crystal; space group; case; expt.; functional; remark; result
NiTa3Zr3Ge2; No. 189; -; -; PET-OMat-S (machine-learned potential); -; E_form -0.3 eV atom⁻¹
Al4CaBaO8; No. 6; -; -; LMBJ; doubtful; electron effective mass m* 1.91 m_0
chalcopyrite copper gallium telluride; -; Li at the Ga position (LiGa), site fraction 1/8; -; DFT-r2SCAN; -; "unit-cell parameter a 6.004 Å; c 12.11 Å; average distance from the dopant site to its 4 nearest neighbors 2.673 Å; change in cell volume per atom -0.220 %"
CaIrFeGe2; I-4m2; -; -; DFT-HSE06; -; "DOS within ~0.2 eV of E_F 0.323 states/eV per atom; electron spin polarization in an energy window around E_F 24.42 %; maximum atom-resolved spin moment 2.576 μ_B"
galena (PbS); Fm-3m; Ir substituting for Pb, 25% Ir; -; DFT-HSE06; -; computed HOMO-LUMO gap 0.000 eV
Ga4GeSb2Te; I-42m; P substituting for Sb, 1 in 10; -; DFT-HSE06; -; substitution energy E_sub -0.3 eV
Ni3CoSi8; No. 65; -; -; DFT (LDA); -; DOS within ~0.4 eV of E_F 0.221 states/eV per atom
Fe2NiTe2; Ibam; sheet, 1 layer; -; DFT (LDA); -; work function 4.3 eV
MoLu2O6(101); No. 121; d_slab = 3.9 Å; -; WC; doubtful: it includes the strain energy of another functional's geometry; surface formation energy 0.7 J/m2
MnW2Ti; No. 216; -; -; DFT-r2SCAN; -; "DOS within ~0.2 eV of E_F 0.643 states/eV per atom; average v_F 4.385 10⁵ m/s; polycrystalline shear modulus in the Voigt-Reuss-Hill approximation 100.4 GPa; VRH-averaged elastic modulus E 265.8 GPa; c11 430.1 GPa; c12 162.8 GPa"
Sc6IrTeSe; P-62c; -; -; DFT-r2SCAN; -; E_form -1.0 eV atom⁻¹
Ga2V4BC; No. 6; -; -; TPSS; -; DOS within ~0.4 eV of E_F 0.511 states/eV per atom
Ni3Ru2Si5; No. 65; -; -; vdW-DF3-opt2; -; cell volume per atom 12 Å^3/atom
α-cristobalite silica(101); No. 92; d_slab = 12.3 Å; bulk SiO2 (P42/mnm): optical gap = 8.75 eV (single crystal, 290 K, optical absorption threshold); HISS; -; computed lowest direct band-gap energy E_dir 8.642 eV
Pb4CdS5; Immm; (100) surface, 8.2 Å film; -; DFT-HSE06; -; computed band-gap energy 2.1 eV
Al6Ti7; No. 166; neutral Ti monovacancy (VTi) (14-fold site), Ti-rich environment, 52 atoms per supercell; -; DFT-r2SCAN; -; E_form 2.2 eV
CuAg2(110); No. 129; d_slab = 8.0 Å; -; DFT-HSE06; -; DOS within ~0.2 eV of E_F 0.250 states/eV per atom
Y4AsTe3; No. 65; neutral N interstitial defect (N_i), simulation box of 32 atoms; -; r2SCAN-L; -; DOS within ~0.4 eV of E_F 0.399 states/eV per atom
Al2Zr6P(10-10); No. 189; d_slab = 13.0 Å; -; DFT (LDA); -; DOS within ~0.2 eV of E_F 1.021 states/eV per atom
Ti5Mo; P-1; (110) surface, 5.3 Å film; -; DFT-HSE06; -; work function 3.8 eV
digallium pentatelluride(101); No. 87; d_slab = 5.1 Å; -; rSCAN; -; electron affinity (EA) 4.4 eV
ordered Ga0.375Al0.625As; No. 25; neutral Ga monovacancy (VGa) (site 2 of 2), 64-atom supercell, referenced to the pure elements; -; PET-OMAD-S (machine-learned potential); -; E_form 3.2 eV
palladium tetrafluoride; -; Co at the Pd position (CoPd) in a sheet, site fraction 1/4; -; r2SCAN+rVV10; -; work function 9.4 eV
Pd2Pt5Nb; No. 139; neutral Pt monovacancy (VPt) (next to 4 Nb and 8 Pt), simulation box of 32 atoms; -; DFT-r2SCAN; -; DOS within ~0.4 eV of E_F 0.724 states/eV per atom
V3C2; No. 127; -; -; DFT-HSE06; -; "DOS within ~0.4 eV of E_F 0.356 states/eV per atom; polycrystalline shear modulus in the Voigt-Reuss-Hill approximation 191.7 GPa; VRH-averaged elastic modulus E 480.6 GPa; c11 580.1 GPa; c12 188.5 GPa; c13 203.6 GPa"
Ba2SrReO6; C2/m; (010) surface, 6.0 Å film; -; DFT-r2SCAN; -; work function 2.0 eV
TaMo2VS8; No. 25; neutral S monovacancy (v_S) (next to 2 Mo and 1 V), simulation box of 24 atoms; -; HSE06+D3(BJ); -; DOS within ~0.4 eV of E_F 0.264 states/eV per atom
AlIn2Sb3(010); No. 8; d_slab = 11.5 Å; -; DFT-HSE06; -; work function 4.4 eV
CoBaO2(10-10); No. 152; d_slab = 16.4 Å; -; DFT-r2SCAN; -; net magnetization 0.8 μ_B/atom
Cd2GeSe4; I-42m; (101) surface, 5.2 Å film; -; r2SCAN+rVV10; -; valence band maximum below the vacuum level 6.2 eV
barium metatantalate; No. 123; neutral O monovacancy (VO) (4-fold site), simulation box of 36 atoms; undoped BaTa2O6 (orthorhombic): band gap = 4.1 eV; DFT-HSE06; doubtful: the moment doesn't fit the electron count, so bands are partly filled on this k-mesh; "computed max. energy gap near E_F 2.135 eV; computed HOMO-LUMO gap 0.000 eV; net magnetic moment of the simulation cell (spin only) 1 μ_B; maximum atom-resolved spin moment 0.073 μ_B"
SnGaAg6; No. 123; Cd at the Ag position (CdAg) (next to 8 Ag and 4 Ga), site fraction 1/24; -; DFT-HSE06; doubtful: it includes the strain energy of another functional's geometry; substitution energy E_sub -0.1 eV